At the LDA level, a sheet of SnSe in P21/m (1 layer) (remark: doubtful: the cells may differ in a second way, such as a distortion that only some of them made, so their differences needn't come from the stated change) shows an E_vac − E_CBM of 3.77 eV. Experiment gives SnSe (orthorhombic (GeS-type, Pnma)) an electron affinity of 4.03 eV ((100) face, photoemission plus optical absorption).

At the r²SCAN level, a neutral H interstitial in V3P in I-4 (32-atom cell, from the pure elements) shows a defect formation energy of -0.19 eV.

According to HSE, a neutral Cl-on-Br antisite in RbTlClBr in P4/mmm (32-atom cell, from the pure elements) (remark: doubtful: it includes the strain energy of another functional's geometry) has a defect formation energy of -0.32 eV.

At the BEEF-vdW level, a neutral molybdenum antisite on the tungsten site (site 2 of 2) in W3MoSi8 in P4/mmm, No. 123 (48-atom cell) shows an electronic density of states near the Fermi level (within about 0.4 eV) of 0.126 states/eV per atom.

At the HSE level, SrRhO6At in P312 shows a computed energy gap of 1.90 eV.

At the MACE-MPA-0 (machine-learned potential) level, ScIn2N3 in P-3m1, No. 164 shows a Hill shear modulus of 94.05 GPa, a Hill-averaged Young's modulus of 236.6 GPa, an elastic stiffness c11 of 311.1 GPa, an elastic stiffness c12 of 106.6 GPa, an elastic stiffness c13 of 77.60 GPa and an elastic stiffness c33 of 319.3 GPa.

According to r2SCAN+SOC, Mo15Si2Sb10 in C2/m, No. 12 (far pair) (remark: doubtful: it includes the strain energy of another functional's geometry) has a pair interaction energy E_int (negative values indicate attraction) of -0.116 eV.

At the HSE level, BaRhBiO6 in P312, No. 149 shows a net magnetic moment μ of 0.22 μB/atom.

At the BEEF-vdW level, the (11-20) surface of Sc2BiTe in R-3m (4.2 Å film) shows a work function φ of 3.84 eV.

According to SevenNet-l3i5 (machine-learned potential), sulfur on the oxygen site in ilmenite CdSnO3 (1 in 24) has a substitution energy of 2.50 eV.

According to HSE, Ag2Cd4InGaSe8 in Amm2, No. 38 has a cell volume per atom of 27.8 A^3/atom.

At the OFR2 level, silicon on the aluminum site in TiAuAl in I4mm, No. 107 (1 in 9) shows an electronic density of states near the Fermi level (within about 0.4 eV) of 0.537 states/eV per atom.

At the vdW-DF2 level, Mo substituting for V in Nb2VRh in P42/mmc (1 in 8) shows an electronic density of states near the Fermi level (within about 0.4 eV) of 1.112 states/eV per atom.

According to DSH, phosphorus on the oxygen site in cubic perovskite BaZrO3 (1 in 24) has a computed E_gap (HOMO-LUMO) of 2.187 eV, a net magnetic moment of the simulation cell (spin only) of 1 μB and a largest single-site spin moment (m_max) of 0.344 μB.

According to rVV10, ZnTeMoO6 in P21212 has a cell volume per atom of 13.5 A^3/atom. When ZnTeMoO6 (P21212) is measured, the volume is 13.16 Å³/atom (293 K, diffraction).

According to GGA-PBEsol, the (110) surface of AgCu6 in Immm (10.5 Å film) has a work function φ of 4.84 eV.

According to HSE, the (100) surface of Ag2GeSTe2 in Cmc21 (19.5 Å film) has an average distance from each atom to its closest neighbor of 2.478 Å, an extent of the slab's atomic coordinates along the surface normal of 17.70 Å and a separation of the closest pair of atoms of 2.311 Å.

At the HSE level, La4PdZn(101) surface in P4/mcc, No. 124 (4.7 Å film) shows a work function φ of 2.80 eV.

According to MS2, silicon on the aluminum site (9-fold site) in RuAl3 in P42/mnm, No. 136 (1 in 24) (remark: doubtful: it includes the strain energy of another functional's geometry) has a substitution energy of 0.58 eV.

According to r²SCAN, lithium on the cobalt site in Mn2CoAl in F-43m, No. 216 (1 in 8) (remark: doubtful) has a substitution energy of 1.07 eV.

At the vdW-DF-C09 level, NbCoAl in Amm2, No. 38 shows an electronic density of states near the Fermi level (within about 0.4 eV) of 0.972 states/eV per atom.

According to r2SCAN+D3(BJ), Cd2HgMg2S4Se in Imm2, No. 44 has an electronic density of states near the Fermi level (within about 0.4 eV) of 0.123 states/eV per atom.

According to SG4, Mg2Cd3S3Se2(100) surface in Imm2, No. 44 (8.3 Å film) has an IP of 5.75 eV.

At the r²SCAN level, the (010) surface of Rb2P2MnS6 in P21/c (6.1 Å film) shows an IP of 4.32 eV.